Computed values

1. rock-salt NbC (space group Fm-3m), +3% biaxial strain in the (001) plane, other dimensions held: DFT-PBEsol theoretical band gap 0.00 eV [lab value: unstrained NbC (NaCl type, Fm-3m): band gap 0 eV (a metal, no gap)]
2. antifluorite Li2Te: PBE0@PBE theoretical band gap 3.77 eV
3. Al2TaZr (space group P4/mmm, tetragonal): DFT-PBEsol theoretical band gap 0.00 eV
4. InBN2 (space group P-4m2, tetragonal): GW (G0W0@PBE) theoretical band gap 1.54 eV
5. c-BN, -1% isotropic strain within the (110) plane: DFT-PBEsol theoretical band gap 4.18 eV [lab value: unstrained BN (zincblende, F-43m): band gap 6.4 eV (300 K, indirect)]
6. SnGaSrH (space group P3m1, trigonal), +0.8% isotropic strain within the (0001) plane: DFT-PBEsol theoretical band gap 0.43 eV
7. 2H-CuInO2 (space group P63/mmc): GW (G0W0@PBE) theoretical band gap 1.51 eV
8. GaAs, under uniaxial strain of +1.2% in the [110] direction: HSE06@PBE theoretical band gap 1.14 eV [lab value: unstrained GaAs (cubic, F-43m): band gap 1.4 eV (298 K)]
9. rock-salt LaS (space group Fm-3m), at 1 GPa: DFT-PBEsol theoretical band gap 0.00 eV [lab value: LaS (Fm-3m) at ambient pressure: band gap 0 eV (a metal, no gap)]
10. MgGeO3 ilmenite, under 12 GPa: DFT (LDA) theoretical band gap 4.76 eV [lab value: MgGeO3 (Pbca) at ambient pressure: optical gap 5.68 eV (polycrystal, 295 K, diffuse reflectance)]
11. B2 GaNi: WC theoretical band gap 0.00 eV
12. alpha-AuTi: DFT (LDA) theoretical band gap 0.00 eV
13. GaAlSb2 (space group P-4m2): DFT-PBE theoretical band gap 0.45 eV
14. B2NP (space group P-4m2, tetragonal), under uniaxial strain of -1% in the [001] direction: GW (G0W0@PBEsol) theoretical band gap 1.27 eV
15. K2S (space group Fm-3m), at 2 GPa: HSE06@PBE theoretical band gap 3.62 eV
16. Cu2La (space group P6/mmm, hexagonal), under 7.5 GPa: optB88-vdW theoretical band gap 0.00 eV
17. half-Heusler ZrNiSn (space group F-43m): GW (G0W0@PBE) (remark: doubtful: the step to a band edge, which was taken from another method's bands, may not hold here) theoretical band gap 1.01 eV [lab value: band gap 0.45 eV (half-Heusler, single crystal, optical reflectivity with Kramers-Kronig analysis)]
18. hexagonal diamond Si, +1.5% [11-20] uniaxial strain, lateral dimensions fixed: SCC-DFTB (tight binding) theoretical band gap 1.08 eV [lab value: unstrained Si (4-layer polytype, P63/mmc): band gap 1.2 eV (optical transmission)]
19. rock-salt CaSe (space group Fm-3m, cubic): LAK theoretical band gap 2.81 eV [lab value: band gap 3.85 eV (NaCl structure, 2 K, indirect, X-Gamma)]
20. InGa2PBi2 (space group I-4m2, tetragonal): r²SCAN+D4 theoretical band gap 0.00 eV
21. CaMg2Bi2 (space group P-3m1): DFT-PBEsol theoretical band gap 0.51 eV
22. Al2PSb (space group P-4m2): GW (G0W0@PBEsol) theoretical band gap 1.17 eV
23. ordered Mg0.5Zn0.5O (space group P4/mmm, tetragonal): hybrid DFT (HSE06) theoretical band gap 3.44 eV [lab value: Mg0.5Zn0.5O (alloy): band gap 4.5 eV (film, metastable solid solution)]
24. antifluorite Na2Se, +3% [001] uniaxial strain, lateral dimensions fixed: HSE06+D3(BJ) theoretical band gap 2.92 eV